We ran rev-vdW-DF2 on pyrope (Al2Mg3O12Si3) and found that its lattice constant a is 11.512 Å. When Al2Mg3O12Si3 (Ia-3d) is measured, a = 11.459 Å (pyrope, synthetic end member).

We ran vdW-DF-cx on Pd2Ga (space group Pnma) and found that its lattice constant a is 5.479 Å, its lattice constant b is 4.055 Å and its lattice constant c is 7.795 Å. In the lab, it shows a = 5.483, b = 4.056, c = 7.786 Å (295 K, diffraction, on the paper's own axes).

When marcasite iron ditelluride (space group Pnnm, no. 58) is calculated with r2SCAN+rVV10, the lattice constant a is 5.223 Å, the lattice constant b is 6.219 Å and the lattice constant c is 3.861 Å. Measurements on it find a = 5.26 Å (ε, oP6, on the paper's own axes).

We ran DFT (PBE) on C15 ytterbium dialuminide and found that its lattice constant a is 7.869 Å. In experiments on it, a = 7.884 Å (powder XRD).

When tantalum nickel sulfide (Ta2NiS5) (space group Cmcm, no. 63) is calculated with HSE06 hybrid DFT, the lattice constant a is 3.425 Å, the lattice constant b is 13.745 Å and the lattice constant c is 15.118 Å. When it is measured, a = 3.415, b = 12.146, c = 15.097 Å (orthorhombic, earlier experimental structure determination, on the paper's own axes).

When Na3VB6O13 (space group P212121) is calculated with rev-vdW-DF2, the lattice constant a is 7.674 Å, the lattice constant b is 10.236 Å and the lattice constant c is 12.499 Å. When it is measured, a = 7.736, b = 10.188, c = 12.57 Å (273 K, diffraction, on the paper's own axes).

When NaI (space group Fm-3m) is calculated with optB86b-vdW, the lattice constant a is 6.435 Å. Experiment gives it a = 6.46 Å (rock-salt (B1), 298 K).

When CdI2-type titanium ditelluride is calculated with r2SCAN+rVV10, the lattice constant a is 3.780 Å and the lattice constant c is 6.622 Å. In the lab, it shows a = 3.76 Å (hexagonal).